YRe2FeO8 in P2/c by PBE+U -> net magnetic moment 0.2 μB per atom
CeAu4Si2 in Cmmm, +3% biaxial strain in the (100) plane, other dimensions held by DFT-PBE -> net magnetic moment 0.1 μB per atom
MgNiFe4O8 in R3m, at 3 GPa by SCAN -> net magnetic moment 0.9 μB per atom [experimental value: MgNiFe4O8 (alloy, Fd-3m): saturation moment per atom 0.2132 μB (nanostructure, 5 K, SQUID saturation magnetization)]
RuZrSr$_{2}$O$_{6}$ in I4/m, (001)-plane biaxial strain: -3% by DFT-PBEsol -> net magnetic moment 0.2 μB per atom